C13H12Cl2N2OZn (P-1): calculated and measured properties

### Volume
| source | value | notes |
|---|---|---|
| HSE06+D3 | 11.4 Å³/atom | calculated |
| r2SCAN+rVV10 | 10.99 Å³/atom | calculated |
| experiment | 11.85 Å³/atom | 293 K, diffraction |